Simulation summary

Experimentally, unstrained Na3OCl (Pm-3m) has a volume of 18.18 Å³/atom (diffraction). When cubic antiperovskite Na3OCl (-1% (111) biaxial strain) is calculated with PET-OMAD-S (machine-learned potential), the mean atomic volume is 17.8 A^3/atom.

When Bi1 In1 Ni1 Zn1 in P3m1, no. 156 (+0.5% (0001) biaxial strain) is calculated with PET-MAD-S 1.6 (machine-learned potential), the mean atomic volume is 20.4 A^3/atom.

When As8 Ge3 Si2 Sn1 in Pm, no. 6 is calculated with DFT (PBEsol), the mean atomic volume is 24.3 A^3/atom.

We ran DFT (PBE) on Pt1 Ru2 in P-62m, no. 189 and found that its mean atomic volume is 14.3 A^3/atom.

We ran rev-vdW-DF2 on Pd1 Pt1 Se4 in P21/c, no. 14 (pressurized to 0.5 GPa) and found that its mean atomic volume is 21.9 A^3/atom.

When Ti2CO in R-3m (+2% biaxial strain in the (11-20) plane) is calculated with DFT (PBEsol), the mean atomic volume is 10.1 A^3/atom.

In the lab, unstrained ZnAl2O4 (Fd-3m) shows a volume of 9.46 Å³/atom (diffraction). When gahnite (ZnAl2O4) (uniaxially strained by -1.6% along [001]) is calculated with DFT (PBE), the mean atomic volume is 9.7 A^3/atom.

In the lab, unstrained FeCO3 (R-3c) shows a volume of 9.76 Å³/atom (diffraction). We ran DFT (PBEsol) on calcite-type FeCO3 (-0.8% (0001) biaxial strain) and found that its mean atomic volume is 9.3 A^3/atom.